NiSO3·6H2O (R3): calculated and measured properties

Density: calculated: r2SCAN+U+rVV10 2.08 g/cm³ | expt.: 2.034 g/cm³ (hexagonal, X-ray diffraction); 2.027 g/cm³ (hexagonal, flotation)
Volume: calculated: r2SCAN+U+rVV10 8.55 Å³/atom | expt.: 8.79 Å³/atom (diffraction)